DFT results

Within GGA-PBE, fluorite TiO2 (Fm-3m) is found to have a theoretical minimum direct band gap of 1.845 eV. When TiO2 (anatase, I41/amd) is measured, the smallest direct gap is 3.98 eV (experiment quoted from earlier work).

Within HSE06@PBE, 4H-SiC (P63mc) (+4.5% biaxial strain in the (0001) plane, other dimensions held) is found to have a theoretical minimum direct band gap of 4.106 eV. Experiment gives unstrained SiC (3C, F-43m) a smallest direct gap of 6.0 eV (298 K).

monoclinic ordered Si₁.₅Ge₀.₅C (Cc) was studied in HSE, where its theoretical minimum direct band gap equals 0.850 eV.

orthorhombic ordered PbS₀.₅Se₀.₅ (Pmm2) (+0.5% uniaxial strain along [010]) was studied in GGA-PBE, where its theoretical minimum direct band gap equals 0.485 eV. In experiments on unstrained PbS0.5Se0.5 (alloy, Fm-3m), the band gap is 0.33 eV (300 K).

rock-salt ZnO (Fm-3m) was studied in GGA-PBEsol, where its theoretical minimum direct band gap equals 2.085 eV. In experiments on ZnO (P63mc), the band gap is 3.4 eV (298 K).

Tl4PbTe3 (I4/mcm) (+0.75% biaxial strain in the (001) plane) was studied in r²SCAN, where its theoretical minimum direct band gap equals 0.544 eV. Measurements on unstrained Tl4PbTe3 (tetragonal, I4/mcm) find a band gap of 0.19 eV (single crystal, ellipsometry / UV-vis diffuse reflectance).

lonsdaleite (C) (P63/mmc) was studied in LDA, where its theoretical minimum direct band gap equals 4.972 eV. Experiment gives C (diamond, Fd-3m) a smallest direct gap of 7.3 eV (Γ25'v to Γ15c).

A freestanding sheet of AuCl (+1% biaxial strain in its plane) was studied in WC, where its theoretical minimum direct band gap equals 2.257 eV.